How well do first-principles methods describe Zr2AlSb3 (P-4m2)?

### Lattice constant a
| source | value | notes |
|---|---|---|
| DFT (r2SCAN) | 3.939 Å | calculated |
| lab | 3.916 Å | 295 K, powder X-ray diffraction |

### Lattice constant c
| source | value | notes |
|---|---|---|
| DFT (r2SCAN) | 8.786 Å | calculated |
| lab | 8.725 Å | 295 K, powder X-ray diffraction |